Within r2SCAN+SOC, ferroelectric LiTaO3 (R3c) (-0.8% uniaxial strain along [0001]) is found to have a volume of 10.5 Å³/atom. When unstrained LiTaO3 (R3c) is measured, the volume is 10.56 Å³/atom (diffraction).
Within SevenNet-0 (machine-learned potential), Ba₂HgGa₂O₆ (#166) is found to have a volume of 17.9 Å³/atom.
Within DFT-PBE, ordered InAs₀.₆₂₅Sb₀.₃₇₅ (#6) is found to have a volume of 32.2 Å³/atom.
Within PBE+D3(BJ), ordered ZnSiSe₁.₅Te₁.₅ (#8) is found to have a volume of 25.3 Å³/atom.
Within PET-OMat-S (machine-learned potential), Pt₅Ni₃Ge₂Si₆ (#6) is found to have a volume of 14.5 Å³/atom.
Within MACE-MPA-0 (machine-learned potential), Ga2BSb3 (P3m1) (at 1.5 GPa) is found to have a volume of 25.1 Å³/atom.
ordered Na₀.₅Li₀.₅AgSe (#99) was studied in DFT-PBEsol, where its volume equals 19.8 Å³/atom.
WMn₃Co₄P₄ (#6) was studied in SevenNet-0 (machine-learned potential), where its volume equals 11.5 Å³/atom.
SiGe (Imm2) was studied in DFT (LDA), where its volume equals 20.6 Å³/atom.
B2 MgY (#221) was studied in WC, where its volume equals 26.6 Å³/atom. Experimentally, it has a volume of 27.37 Å³/atom (diffraction).
Within revPBE, ordered Cd₀.₄Zn₀.₆Se₀.₈Te₀.₂ (#44) (+3% biaxial strain in the (001) plane) is found to have a volume of 29.4 Å³/atom.
Within revPBE, TaC (#194) (started as NiAs type) is found to have a volume of 11.9 Å³/atom. When TaC (Fm-3m) is measured, the volume is 11.04 Å³/atom (diffraction).
Within DFT (LDA), simple cubic As is found to have a volume of 19.2 Å³/atom. Experimentally, As (R-3m) has a volume of 21.33 Å³/atom (78 K, diffraction).
Within DFT (LDA), BiAl₃O₆ (#146) is found to have a volume of 9.8 Å³/atom.
Li2O (Pn-3m) was studied in LDA+U, where its volume equals 11.3 Å³/atom. In the lab, Li2O (Fm-3m) shows a volume of 8.22 Å³/atom (diffraction).
NbN (#186) was studied in DFT-PBE, where its volume equals 13.2 Å³/atom. Experiment gives NbN (Fm-3m) a volume of 10.50 Å³/atom (diffraction).